Calculated properties

We ran DFT (r2SCAN) on chalcopyrite AgSe2Tl [I-42d, tetragonal] (under biaxial strain of -0.75% in the (100) plane) and found that its volume is 29 Å³ per atom. In the lab, unstrained AgSe2Tl (P-31m) shows a volume of 28.01 Å³/atom (diffraction).
When Mo5VW2 [I4/mmm, tetragonal] is calculated with DFT (r2SCAN), the volume is 15 Å³ per atom.
We ran hybrid DFT (HSE06) on C3GeSi4 [I-42m, tetragonal] (under uniaxial strain of +0.5% in the [110] direction) and found that its volume is 13 Å³ per atom.
When ordered Mg0.5Zn0.5O [Pmn21, orthorhombic] (under biaxial strain of +1.6% in the (001) plane) is calculated with DFT-LDA, the volume is 12 Å³ per atom.
When H2IKS [Pmma, orthorhombic] is calculated with PET-OMat-S (machine-learned potential), the volume is 32 Å³ per atom.
When AlB2-type hafnium diboride is calculated with PET-MAD-S 1.6 (machine-learned potential), the volume is 10 Å³ per atom. When HfB2 (P6/mmm) is measured, the volume is 9.90 Å³/atom (diffraction).
We ran r²SCAN+D4 on ordered Cs0.5K0.5H [R3m, rhombohedral] and found that its volume is 26 Å³ per atom.
When BiSbIn2O6 [Pmn21] is calculated with optB88-vdW, the volume is 14 Å³ per atom.
When CaCu4Zn2 [I4/mmm, tetragonal] is calculated with DFT-LDA, the volume is 14 Å³ per atom.
When Hf2N6Ti3Zr [C2/m, monoclinic] (at 12 gigapascals) is calculated with r²SCAN+rVV10, the volume is 10 Å³ per atom.
We ran DFT (r2SCAN) on As2BiCsZn4 [P4/mmm, tetragonal] (at 1.5 gigapascals) and found that its volume is 24 Å³ per atom.
We ran DFT (r2SCAN) on Br2Cl4CsHfRb [I-4m2, tetragonal] and found that its volume is 33 Å³ per atom.
We ran DFT (PBEsol) on ordered GaSb0.25P0.75 [P-43m, cubic] and found that its volume is 22 Å³ per atom.
We ran DFT (r2SCAN) on AgAsBa2 [R3m, rhombohedral] and found that its volume is 40 Å³ per atom.
We ran PET-OMat-S (machine-learned potential) on Cs2LiInCl6 [P-3m1] and found that its volume is 31 Å³ per atom. In the lab, Cs2LiInCl6 (R-3m) shows a volume of 28.02 Å³/atom (diffraction).
We ran DFT (r2SCAN) on ordered CsVBr2.5Cl0.5 [Amm2, orthorhombic] (remark: not the ground state) and found that its volume is 32 Å³ per atom.
We ran r²SCAN+SOC on GaMgPd4Zn2 [P4/mmm, tetragonal] and found that its volume is 14 Å³ per atom.
When rock-salt gallium nitride (under uniaxial strain of -1% in the [001] direction) is calculated with DFT (PBEsol), the volume is 9 Å³ per atom. Experimentally, unstrained GaN (P63mc) has a volume of 11.52 Å³/atom (diffraction).
When Ta4Zr2C3 [P31m] is calculated with AM05, the volume is 14 Å³ per atom.
When Zn2In3AlO8 [R-3m] is calculated with DFT (PBEsol), the volume is 12 Å³ per atom.
We ran DFT (PBEsol) on La2MgO6Ti [C2/m, monoclinic] and found that its volume is 12 Å³ per atom. In the lab, La2MgO6Ti (P21/c) shows a volume of 12.10 Å³/atom (diffraction).
When CuIn2PSe2 [I-4m2, tetragonal] (at 2 gigapascals) is calculated with WC, the volume is 24 Å³ per atom.
We ran DFT (r2SCAN) on Ni4CuAgAl6 [C2/m] and found that its volume is 13 Å³ per atom.
We ran DFT (PBEsol) on scandium aluminate [P21/m, monoclinic] (under biaxial strain of +1.5% in the (100) plane) and found that its volume is 12 Å³ per atom. When unstrained ScAlO3 (Pnma) is measured, the volume is 9.30 Å³/atom (283 K, diffraction).